Benchmark for C6H9N5Pd (P-1)

### Volume
| source | value | notes |
|---|---|---|
| HSE06+D3(BJ) | 9.779 Å³/atom | calculated |
| r²SCAN+D3(BJ) | 9.589 Å³/atom | calculated |
| rVV10 | 9.755 Å³/atom | calculated |
| r²SCAN+rVV10 | 9.5 Å³/atom | calculated |
| lab | 10.02 Å³/atom | 150 K, diffraction |